Within rev-vdW-DF2, monoclinic As2 Br1 Cl1 Sr4 [P2/m] is found to have a formation energy from the elements of -1.7 eV atom⁻¹.
tetragonal Mg1 Sc1 Sn2 [P4/mmm] was studied in AM05, where its formation energy from the elements equals -0.4 eV atom⁻¹.
Within DFT-r2SCAN, monoclinic Au2 Cd1 Se1 Si1 Te3 [Cm] is found to have a formation energy from the elements of -0.2 eV atom⁻¹.
hexagonal Nb3 Ta4 [P6/mmm] was studied in TPSS (remark: doubtful: it includes the strain energy of another functional's geometry), where its formation energy from the elements equals 0.2 eV atom⁻¹.
Within DFT-PBEsol, tetragonal Au1 Ge1 Rh2 [P4/mmm] is found to have a formation energy from the elements of -0.1 eV atom⁻¹.
CsLiCu2Br4 [I222] was studied in BLYP, where its formation energy from the elements equals -1.3 eV atom⁻¹.
cubic Cu1 Ir2 Ta1 [Fm$\bar{3}$m] was studied in r²SCAN+D3(BJ), where its formation energy from the elements equals -0.5 eV atom⁻¹.
Ge3Si2 [R-3m] was studied in DFT-HSE06, where its formation energy from the elements equals 0.0 eV atom⁻¹.
Sn3SiGe4 [R3m] was studied in r²SCAN-L, where its formation energy from the elements equals 0.1 eV atom⁻¹.
Within DFT-r2SCAN, trigonal Mo3 N4 Ti1 [P$\bar{3}$m1] is found to have a formation energy from the elements of -0.8 eV atom⁻¹.
cubic Ba1 H6 Ir1 Li1 [F$\bar{4}$3m] was studied in RPA@r²SCAN, where its formation energy from the elements equals -0.5 eV atom⁻¹.
orthorhombic Au1 Cu1 Ge2 La2 Zn4 [Amm2] was studied in BEEF-vdW, where its formation energy from the elements equals -0.5 eV atom⁻¹.
tetragonal Be1 Cd1 Ge1 Te4 [I$\bar{4}$] was studied in DFT-r2SCAN, where its formation energy from the elements equals -0.3 eV atom⁻¹.
tetragonal Co1 Si1 Y1 [P4/nmm] was studied in revTPSS (remark: doubtful: it includes the strain energy of another functional's geometry), where its formation energy from the elements equals -0.8 eV atom⁻¹.
orthorhombic Al1 V5 [Cmmm] was studied in SevenNet-l3i5 (machine-learned potential), where its formation energy from the elements equals -0.1 eV atom⁻¹.
Measurements on TiNi2In (Fm-3m) find a formation enthalpy of -114 kJ/mol (298 K, direct reaction calorimetry). full-Heusler TiNi$_2$In was studied in DFT-PBEsol, where its formation energy from the elements equals -0.4 eV atom⁻¹.
rhombohedral Al1 Ge1 S2 [R$\bar{3}$m] was studied in SCAN (remark: doubtful: it includes the strain energy of another functional's geometry), where its formation energy from the elements equals -0.7 eV atom⁻¹.
orthorhombic H2 Li2 O1 S1 [Pmn2$_1$] was studied in MACE-MPA-0+D3(BJ) (machine-learned potential), where its formation energy from the elements equals -1.3 eV atom⁻¹.
Within MACE-MPA-0 (machine-learned potential), Sc5YN6 [P2/m] is found to have a formation energy from the elements of -1.9 eV atom⁻¹.
Within DFT-r2SCAN, NbMo2Al [Ama2] is found to have a formation energy from the elements of -0.3 eV atom⁻¹.
CaMg2NP [P4/mmm] was studied in SCAN+rVV10, where its formation energy from the elements equals -1.0 eV atom⁻¹.
Sr3GeO5 [P-43m] was studied in TM, where its formation energy from the elements equals -2.6 eV atom⁻¹.
Within r²SCAN+rVV10, rhombohedral lead hafnate [R3c] is found to have a formation energy from the elements of -2.8 eV atom⁻¹.
In2SiO [R-3m] was studied in DFT-PBEsol, where its formation energy from the elements equals -0.4 eV atom⁻¹.